Calculated properties

formula, space group, case, functional, remark, result, measured
AgAlGe2P4, "I-42m, no. 121", -, HSE, -, volume 21 Å³/atom, -
strontium peroxide, "P3_121, no. 152", -, r2SCAN+rVV10, -, density 4.39 g/cm³; energy above competing phases 25 meV/atom; cohesive energy 4.69 eV/atom, "SrO2 (tetragonal, I4/mmm): density 4.78 g/cm³ (298 K)"
BeGeN2, "Pna2_1, no. 33", -, r2SCAN+rVV10, -, density 4.98 g/cm³; energy above competing phases -172 meV/atom; cohesive energy 5.21 eV/atom, -
wurtzite gallium nitride, -, -, HSE, -, theoretical band gap 3.2 eV, band gap 3.39 eV (300 K)
BiSc6Se5, "C2/m, no. 12", -, r²SCAN, -, energy of formation -1.6 eV/atom, -
CrNb2O6, "P4_2/mnm, no. 136", -, r²SCAN, -, shear modulus 109 GPa; Young's modulus 284 GPa, -
LaErSc2O6, Pmc21, temperature: 300, HSE, -, lattice thermal conductivity in its best direction at 300 K by the Boltzmann equation in HSE06 2.38 W/(m K); mean lattice thermal conductivity with one isotope of each element at 300 K by the Boltzmann equation in HSE06 2.25 W/(m K); share of the heat-carrying phonons' scattering that is by four-phonon collisions at 300 K by the Boltzmann equation in HSE06 21.0 %; free path beyond which half of the heat is carried at 300 K by the Boltzmann equation in HSE06 29.7 nm; lattice thermal conductivity along a at 300 K by the Boltzmann equation in HSE06 1.98 W/(m K); lattice thermal conductivity along b at 300 K by the Boltzmann equation in HSE06 2.37 W/(m K), -
boron trifluoride, "P-1, no. 2", -, HSE06+D3, -, net moment 0.0 μB/atom, -
CuMgVO4(OH), P212121, -, HSE, -, theoretical least direct gap 3.90 eV, -
LiPdAg6, "Fm-3m, no. 225", (331) surface plane, r²SCAN, -, surface energy 1.1 J/m2, -
MnP-type IrSi, Pnma, -, r²SCAN, -, net moment 0.0 μB/atom, -
A7 antimony, -, -, r2SCAN+rVV10, -, density 6.59 g/cm³; energy above competing phases 0 meV/atom; cohesive energy 2.80 eV/atom; states at Fermi level 0.07 per eV per atom, "density 6.62 g/cm³ (trigonal, 293 K), cohesive energy 2.75 eV per atom (experimental)"
Sr2MgTeO6, C2/m, (001) surface, r²SCAN, -, surface energy 1.4 J/m2, -
Mg3TeSe2, "P6_3/mmc, no. 194", -, r2SCAN+rVV10, -, bulk modulus 61 GPa, -
ZrNb7, P4/mmm, (421) surface, r²SCAN, -, surface energy 2.3 J/m2, -
CrTi3(PO4)6, R3, "(2-1-16) surface, no spin", r²SCAN, may be polar, surface energy 1.1 J/m2, -
NiCrO4, Cmcm, -, HSE, -, "strongest infrared line in HSE06 803 cm⁻¹; strength of the strongest infrared line in HSE06 1658 km/mol per formula unit; strength per volume of all the infrared lines in HSE06 61.37 km/mol per Å³; share of the strongest infrared line in the strength of all, in HSE06 38 %; highest vibration at Γ, without the longitudinal shift, in HSE06 1032 cm⁻¹", "highest zone-centre phonon 925 cm⁻¹ (powder, infrared absorption)"
GeNb3O3Br8F, "P1, no. 1", -, G0W0 with spin-orbit coupling, -, theoretical band gap 1.9 eV, -
NiPd2ZnAl2, "Pmc2_1, no. 26", -, "r2SCAN, from the optical spectrum", -, plasma energy of the free electrons 5.88 eV, -
MgIn2P12N22, "Pm, no. 6", -, HSE, -, volume 13 Å³/atom, -
CrTi2V2O8, P1, -, "Meep, on r2SCAN+U with the gap of HSE06", -, wire-grid extinction ratio at 193 nm 35.9 dB; wire-grid transmittance at 193 nm 26 %, -
PbCu2SiSe4, P3121, -, r2SCANh, -, theoretical band gap 1.8 eV, -
NaLiMnTe2, "P3m1, no. 156", -, r2SCAN+rVV10, -, bulk modulus 28 GPa, -
CuAuB2Se4, "I-4, no. 82", -, r²SCAN, -, bulk modulus 93 GPa, -
La2Cu2O5, "Pna2_1, no. 33", temperature: 300, Boltzmann equation in r2SCAN+U, -, "mean width of the phonons, as a share of their frequency, in r2SCAN+U at 300 K 2.3 %", -
BiCuTeSe, R3m, "temperature: 300, bands: hse06", "Boltzmann transport at a constant relaxation time (r2SCAN's bands fitted to HSE06's, with spin-orbit coupling)", -, Seebeck coefficient without doping at 300 K -108 μV/K, -
rutile-type zirconia, "P4_2/mnm, no. 136", -, r²SCAN, -, volume 13 Å³/atom, ZrO2 (P21/c): volume 11.88 Å³/atom (diffraction)
antimony(III) oxyfluoride, "P2_1/c, no. 14", "gap: HSE06, wavelength: 193, period: 100, width: 30, height: 150", "Meep, on r2SCAN+D4 with the gap of HSE06", -, wire-grid extinction ratio at 193 nm 24.5 dB; wire-grid transmittance at 193 nm 33 %, -
In3S4, "Cmmm, no. 65", -, r²SCAN, -, energy of formation -0.7 eV/atom, -
ordered LiHf0.5Ti0.5IrGe0.5Si0.5, "P-4m2, no. 115", "temperature: 900, bands: hse06, carriers: holes, doping: 19", perturbation theory (r2SCAN), -, "electronic permittivity, as AMSET was given it 16.0", -
Ni2O(O2), R-3m, -, r2SCAN+U, -, volume 9 Å³/atom, -
CoNiPt, "P3_112, no. 151", (2-1-12) surface plane, r²SCAN, -, surface energy 2.1 J/m2, -